SrSeO3 (P21/m): calculated and measured properties

### Volume
| source | value | notes |
|---|---|---|
| optB86b-vdW | 15.28 Å³/atom | calculated |
| r2SCAN+rVV10 | 14.98 Å³/atom | calculated |
| PBE | 16.06 Å³/atom | calculated |
| PBEsol | 15.04 Å³/atom | calculated |
| r²SCAN | 15.31 Å³/atom | calculated |
| PET-MAD-S 1.6 (machine-learned potential) | 15.32 Å³/atom | calculated |
| HSE06 | 15.51 Å³/atom | calculated |
| MACE-MPA-0 (machine-learned potential) | 16.16 Å³/atom | calculated |
| rev-vdW-DF2 | 15.36 Å³/atom | calculated |
| expt. | 15.29 Å³/atom | 295 K, diffraction |